DFT results

- orthorhombic In$_{2}$AlP$_{2}$Sb (space group Imm2): GGA-PBE conduction-band effective mass 0.06 m_e
- orthorhombic LS2 (Li$_{2}$Si$_{2}$O$_{5}$) (space group Ccc2): rigid-ion Morse (force field) volume per atom 11.5 Å3/atom; vs measured: volume 11.23 Å³/atom (293 K, diffraction)
- Ti2Ta2NbVC6 (space group Amm2), -4.5% uniaxial strain along [001]: GGA-PBEsol density of electronic states g(E) within roughly 0.4 eV on either side of the Fermi level 0.374 states/eV per atom, energy relative to the unstrained structure 47.59 meV per atom, uniaxial tensile stress (negative in compression) -35.27 GPa
- hexagonal TaWCo$_{6}$ (space group P$\bar{6}$m2), +2% equibiaxial strain in (10$\bar{1}$0): GGA-PBE density of electronic states g(E) within roughly 0.2 eV on either side of the Fermi level 0.786 states/eV per atom, spin polarization near the Fermi level -5.42 %, largest on-site spin moment 0.529 Bohr magnetons, mean in-plane stress σ$_{∥}$ (positive = tensile) 8.720 GPa
- tetragonal TiTaRuCo (space group P4mm): GGA-PBEsol (remark: doubtful: it includes the strain energy of another functional's geometry) ΔE$_{f}$ -0.38 eV per atom
- orthorhombic WTa$_{6}$ (space group Fmmm): EAM (force field) bulk modulus K 206 GPa
- hexagonal gold monosulfide (AuS) (space group P6$_{3}$mc): GGA-PBEsol density of electronic states g(E) within roughly 0.2 eV on either side of the Fermi level 0.675 states/eV per atom, Fermi-surface average of v$_{F}$ 4.739 10⁵ m/s
- monoclinic AuB$_{3}$O$_{6}$ (space group C2): GGA-PBE volume per atom 12.4 Å3/atom
- trigonal HfSiC$_{2}$ (space group P3m1): PET-OMat-S (machine-learned potential) (remark: without LO-TO splitting) maximum zone-center phonon frequency (no LO-TO splitting) 827 1/cm
- monoclinic Sc$_{3}$In$_{2}$AlN$_{6}$ (space group C2/m), -2.4% equibiaxial strain in (001): MACE-MPA-0+D3(BJ) (machine-learned potential) energy relative to the unstrained structure 16.86 meV per atom, mean in-plane stress σ$_{∥}$ (positive = tensile) -10.50 GPa
- orthorhombic VTaO$_{4}$ (space group Cmmm): PET-OMat-S (machine-learned potential) volume per atom 11.5 Å3/atom
- antifluorite Mg2Ge (space group Fm-3m), on the lattice of Mg2Si: optB88-vdW G$_{VRH}$ 45.22 GPa, polycrystalline Young's modulus (Hill) 106.0 GPa, C11 115.2 GPa, C12 23.04 GPa, C44 44.66 GPa; vs measured: unstrained Mg2Ge (Fm-3m): shear modulus 46.8 GPa (Voigt average from measured stiffnesses), C11 118 GPa (single crystal, 298 K, adiabatic), C12 23 GPa, C44 47 GPa (single crystal, 298 K, adiabatic)
- tetragonal Pb$_{2}$TiSnO$_{6}$ (space group P4/mmm): MACE-MPA-0 (machine-learned potential) ΔE$_{f}$ -1.97 eV per atom
- Fe2SbPSe6, sheet, +6% biaxial strain in its plane: r2SCAN+rVV10 (remark: doubtful) electron affinity (EA) 4.42 eV
- tetragonal zirconium oxide sulfide, uniaxial strain ε = -2% along [110]: GGA-PBEsol calculated lowest direct band-gap energy E$_{dir}$ 0.520 eV
- monoclinic ordered Ge$_{0.5}$Si$_{0.5}$SSe (space group C2), C2 ordering, 50% unlike pairs: LDA volume per atom 23.2 Å3/atom
- cubic NaNi$_{2}$ (space group Fd$\bar{3}$m): GGA-PBEsol volume per atom 13.5 Å3/atom
- monoclinic ordered Sn$_{0.5}$Si$_{0.5}$O$_{2}$ (space group P2$_{1}$): GGA-PBEsol (remark: doubtful: it includes the strain energy of another functional's geometry) ΔE$_{f}$ -2.06 eV per atom
- trigonal HgBe$_{3}$S$_{3}$Se (space group P3m1): SevenNet-0 (machine-learned potential) C11 80.85 GPa, C12 38.16 GPa, C13 57.79 GPa, C33 124.2 GPa, C44 -0.64 GPa
- manganous chloride (MnCl$_{2}$), atomically thin sheet: MACE-MPA-0 (machine-learned potential) (remark: without LO-TO splitting) maximum zone-center phonon frequency (no LO-TO splitting) 248 1/cm
- elemental silicon (Si), atomically thin sheet: GGA-PBE (remark: without LO-TO splitting) maximum zone-center phonon frequency (no LO-TO splitting) 586 1/cm
- trigonal AsAlNSb (space group P3m1): GGA-PBE volume per atom 21.7 Å3/atom
- hexagonal NbMoCo$_{6}$ (space group P$\bar{6}$m2), at p = 2.5 GPa: PW91 density of electronic states g(E) within roughly 0.2 eV on either side of the Fermi level 0.953 states/eV per atom
- CoNiSi4 (space group R-3m), -0.5% uniaxial strain along [1-100]: optB88-vdW density of electronic states g(E) within roughly 0.4 eV on either side of the Fermi level 0.205 states/eV per atom
- tetragonal YMnBi$_{2}$ (space group I4/mmm): MACE-MPA-0 (machine-learned potential) ΔE$_{f}$ -0.28 eV per atom
- SbSBr (space group Pnma), +2.4% biaxial strain in the (100) plane: PBE+D3(BJ) distance from Sb to its farthest first-shell neighbor 2.959 angstrom, (100) out-of-plane strain -2.028 %
- cubic RbAgF$_{3}$ (space group Pm$\bar{3}$m), uniaxial strain ε = -0.5% along [111]: r²SCAN density of electronic states g(E) within roughly 0.2 eV on either side of the Fermi level 0.282 states/eV per atom, energy relative to the unstrained structure 0.057 meV per atom, uniaxial tensile stress (negative in compression) -0.230 GPa
- tetragonal ordered BaZr$_{0.5}$Ti$_{0.5}$O$_{3}$ (space group P4/mmm), -3% equibiaxial strain in (001): GGA-PBE volume per atom 13.6 Å3/atom
- HfTa3C4 (space group Pm-3m): RPBE lowest optical phonon frequency at Γ (imaginary shown as negative) 144.4 1/cm
- calomel (mercury monochloride), +2% biaxial (100) strain at constant perpendicular cell length: rev-vdW-DF2 energy relative to the unstrained structure 3.595 meV per atom, mean in-plane stress σ$_{∥}$ (positive = tensile) 1.171 GPa
- Sc2AlN3 (space group P-3m1): GGA-PBE ΔE$_{f}$ -1.62 eV per atom
- tetragonal Li$_{2}$BiSbO$_{6}$ (space group P4/m), at p = 6 GPa: GGA-PBE relative volume variation -4.523 %